Simulation summary

We ran GAM on tetragonal Ag2CuSe4Sn in I-4, tetragonal (remark: doubtful: it includes the strain energy of another functional's geometry) and found that its formation energy is -0.11 eV/atom.

When tetragonal MnNi6Sn in P4/mmm, tetragonal is calculated with rSCAN (remark: doubtful: it includes the strain energy of another functional's geometry), the formation energy is -0.16 eV/atom.

When monoclinic BiIrO4 in C2/c, monoclinic is calculated with MS2 (remark: doubtful: it includes the strain energy of another functional's geometry), the formation energy is -0.99 eV/atom.

We ran GGA-PBEsol on monoclinic PtSi2 in C2/m, monoclinic and found that its formation energy is -0.44 eV/atom.

Experiment gives Co2FeSi (Fm-3m) a formation enthalpy of -154 kJ/mol (powder, 298 K, high-temperature direct synthesis calorimetry). We ran r²SCAN on tetragonal Co2FeSi in P4/mmm, tetragonal and found that its formation energy is -0.39 eV/atom.

We ran PET-OMat-S (machine-learned potential) on tetragonal Ge2Pd2Y in P4/nmm, tetragonal and found that its formation energy is -0.78 eV/atom.

We ran HSE on tetragonal Cu3NS4 in I-42m, tetragonal and found that its formation energy is 0.22 eV/atom.

We ran GGA-PBEsol on Y6P3As2Bi in C2/m and found that its formation energy is -1.49 eV/atom.

When trigonal Se5Sn2TeTi in P3m1, trigonal is calculated with r²SCAN (remark: doubtful: it includes the strain energy of another functional's geometry), the formation energy is -0.62 eV/atom.

We ran r²SCAN on PbRuO3 in P21/m and found that its formation energy is -1.10 eV/atom.

We ran MACE-MPA-0 (machine-learned potential) on Sn4N5 in C2/m and found that its formation energy is 0.32 eV/atom.

When orthorhombic gold(I) oxide in Imma, orthorhombic is calculated with SevenNet-l3i5 (machine-learned potential) (remark: doubtful: it relaxed to a cell whose proportions differ from the given one's by over 8%), the formation energy is 0.24 eV/atom.

When orthorhombic B6NP5 in Pmm2, orthorhombic is calculated with HSE, the formation energy is -0.41 eV/atom.

When tetragonal ordered Tl2Se2.5Te0.5 in I4/m, tetragonal is calculated with revTPSS (remark: doubtful: it includes the strain energy of another functional's geometry), the formation energy is -0.20 eV/atom.

We ran r²SCAN on tetragonal CSn2Y4 in I4/mmm, tetragonal and found that its formation energy is -0.87 eV/atom.

We ran r2SCAN+rVV10 on Co2AlSn2 in P-3m1 and found that its formation energy is -0.10 eV/atom.

We ran r²SCAN on cubic CdNaPbSb in F-43m, cubic and found that its formation energy is -0.11 eV/atom.

We ran r²SCAN on Hf2ZrSe4Te2 in P-3m1 (remark: doubtful: it includes the strain energy of another functional's geometry) and found that its formation energy is -1.37 eV/atom.

We ran MS0 on trigonal AsCd6Na3P5Rb3 in P31m, trigonal (remark: doubtful: it includes the strain energy of another functional's geometry) and found that its formation energy is -0.34 eV/atom.

When tetragonal AsIn3P2 in P-4m2, tetragonal (P-4m2 atomic arrangement with 44% mixed pairs) is calculated with HSE, the formation energy is -0.34 eV/atom.

When tetragonal ordered TiFeRhAl0.5Ga0.5 in P-4m2, tetragonal is calculated with MACE-MPA-0 (machine-learned potential), the formation energy is -0.67 eV/atom.

We ran mBEEF on rhombohedral Pb7S2Se2Te3 in R-3m, rhombohedral (remark: doubtful: it includes the strain energy of another functional's geometry) and found that its formation energy is -0.47 eV/atom.

When NaCuBi2O2Se2 in P-4m2 is calculated with r²SCAN, the formation energy is -0.86 eV/atom.

Experiment gives Cu4Ti (Pnma) a formation enthalpy of -27.65 kJ/mol (calorimetry). We ran HSE on tetragonal Cu4Ti in I4/m, tetragonal (remark: doubtful: it includes the strain energy of another functional's geometry) and found that its formation energy is -0.02 eV/atom.

When hexagonal CuGeLa in P63/mmc, hexagonal is calculated with r²SCAN, the formation energy is -0.76 eV/atom.

When trigonal CGe4Sn7 in P3m1, trigonal is calculated with HSE (remark: doubtful: it includes the strain energy of another functional's geometry), the formation energy is 0.43 eV/atom.

We ran HSE on tetragonal HgPbTe2 in P4/mmm, tetragonal (remark: doubtful: it includes the strain energy of another functional's geometry) and found that its formation energy is -0.03 eV/atom.

We ran vdW-DF-C09 on rhombohedral AlAuS2 in R3m, rhombohedral (remark: doubtful: it includes the strain energy of another functional's geometry) and found that its formation energy is -0.70 eV/atom.

Experimentally, LiNbO3 (rhombohedral, R3c) has a formation enthalpy of -2.782 eV/atom (powder, 298 K, oxide melt solution calorimetry with thermochemical cycle). When rhombohedral lithium niobate in R3m, rhombohedral is calculated with r²SCAN, the formation energy is -2.70 eV/atom.

When tetragonal MgNi2Zr in P42/mmc, tetragonal is calculated with vdW-DF2 (remark: doubtful: it includes the strain energy of another functional's geometry), the formation energy is -0.35 eV/atom.

We ran WC on orthorhombic N2NbV in Fdd2, orthorhombic (remark: doubtful: it includes the strain energy of another functional's geometry) and found that its formation energy is -1.31 eV/atom.

When hexagonal InK2 in P6/mmm, hexagonal is calculated with WC, the formation energy is 0.07 eV/atom.